SrUNbO₆ [P3̄1c, no. 163] by HSE06 -> maximum magnitude of the atomic-sphere moment μ(U) 0.88 μ_B
ZnCr₂(SeO₃)₄ [Pc, no. 7] by HSE06 -> maximum magnitude of the atomic-sphere moment μ(Cr) 2.44 μ_B
RbIn2CrF6 [Pnnm] by HSE06 -> maximum magnitude of the atomic-sphere moment μ(Cr) 2.44 μ_B
Ba₂ZrMoO₆ [I4/mmm, no. 139] by HSE06 -> maximum magnitude of the atomic-sphere moment μ(Mo) 1.04 μ_B
BaMnO3 [P63cm] by HSE06 -> maximum magnitude of the atomic-sphere moment μ(Mn) 2.58 μ_B [measured: ordered moment = 1.31 μB (for Mn, at 1.7 K, by neutron diffraction, on a powder)]
HgIrF₆ [R3̄, no. 148] by HSE06 -> maximum magnitude of the atomic-sphere moment μ(Ir) 0.55 μ_B
AcGeIrO6 [P-31c] by HSE06 -> maximum magnitude of the atomic-sphere moment μ(Ir) 0.91 μ_B, maximum magnitude of the atomic-sphere moment μ(O) 0.10 μ_B
potassium tetrachlorocobaltate (K₂CoCl₄) [P2₁/c, no. 14] by HSE06 -> maximum magnitude of the atomic-sphere moment μ(Co) 2.59 μ_B
Li₂YbTaF₈ [I4̄, no. 82] by HSE06 -> maximum magnitude of the atomic-sphere moment μ(Ta) 0.50 μ_B
AgSe₂Br₆ [P1̄, no. 2] by HSE06 -> maximum magnitude of the atomic-sphere moment μ(Ag) 0.22 μ_B, maximum magnitude of the atomic-sphere moment μ(Se) 0.11 μ_B
SrOsO₄ [Pbcm, no. 57] by HSE06 -> maximum magnitude of the atomic-sphere moment μ(Os) 0.77 μ_B, maximum magnitude of the atomic-sphere moment μ(O) 0.11 μ_B
KU(BO₃)₂ [R3̄, no. 148] by HSE06 -> maximum magnitude of the atomic-sphere moment μ(U) 0.89 μ_B
V₃WS₆ [P6₃22, no. 182] by HSE06 -> maximum magnitude of the atomic-sphere moment μ(V) 1.45 μ_B, maximum magnitude of the atomic-sphere moment μ(W) 0.54 μ_B
HfNbO₄ [Cmmm, no. 65] by HSE06 -> maximum magnitude of the atomic-sphere moment μ(Nb) 0.50 μ_B
Mn₆O₅F₇ [C2, no. 5] by HSE06 -> maximum magnitude of the atomic-sphere moment μ(Mn) 3.64 μ_B, maximum magnitude of the atomic-sphere moment μ(O) 0.12 μ_B
AgFeV2O7 [P-1] by HSE06 -> maximum magnitude of the atomic-sphere moment μ(Fe) 4.02 μ_B
CsMnPO₃F₃ [C222₁, no. 20] by HSE06 -> maximum magnitude of the atomic-sphere moment μ(Mn) 3.24 μ_B
Ba₂ZnTcO₆ [Fm3̄m, no. 225] by HSE06 -> maximum magnitude of the atomic-sphere moment μ(Tc) 0.55 μ_B
PbMnTeO₆ [P312, no. 149] by HSE06 -> maximum magnitude of the atomic-sphere moment μ(Mn) 2.65 μ_B
C₁₀H₁₄CuO₄ [P2₁/c, no. 14] by HSE06 -> maximum magnitude of the atomic-sphere moment μ(Cu) 0.73 μ_B
CsK₂UF₆ [R3, no. 146] by HSE06 -> maximum magnitude of the atomic-sphere moment μ(U) 2.45 μ_B
RbCaTiF₆ [Imma, no. 74] by HSE06 -> maximum magnitude of the atomic-sphere moment μ(Ti) 0.70 μ_B
K₂ScCrO₄ [P2/m, no. 10] by HSE06 -> maximum magnitude of the atomic-sphere moment μ(Cr) 2.54 μ_B
CaCr₂(P₂O₇)₂ [P1, no. 1] by HSE06 -> maximum magnitude of the atomic-sphere moment μ(Cr) 2.45 μ_B
C₃H₇NNiO₇ [P2₁2₁2₁, no. 19] by HSE06 -> maximum magnitude of the atomic-sphere moment μ(Ni) 1.73 μ_B
CeMn(AsO4)2 [I-4m2] by HSE06 -> maximum magnitude of the atomic-sphere moment μ(Mn) 4.40 μ_B
K₃Na₃VBr₈ [R3̄m, no. 166] by HSE06 -> maximum magnitude of the atomic-sphere moment μ(V) 2.63 μ_B
MgVO₃ [Cmcm, no. 63] by HSE06 -> maximum magnitude of the atomic-sphere moment μ(V) 0.72 μ_B
Mg₂Ni₂Ta₂O₉ [P3̄c1, no. 165] by HSE06 -> maximum magnitude of the atomic-sphere moment μ(Ni) 1.73 μ_B
AgI2Cl4 [Imm2] by HSE06 -> maximum magnitude of the atomic-sphere moment μ(Cl) 0.17 μ_B, maximum magnitude of the atomic-sphere moment μ(Ag) 0.12 μ_B
TiVF6 [Fm-3m] by HSE06 -> maximum magnitude of the atomic-sphere moment μ(V) 2.15 μ_B, maximum magnitude of the atomic-sphere moment μ(Ti) 0.14 μ_B
LiFeAlF₆ [P4₂nm, no. 102] by HSE06 -> maximum magnitude of the atomic-sphere moment μ(Fe) 3.48 μ_B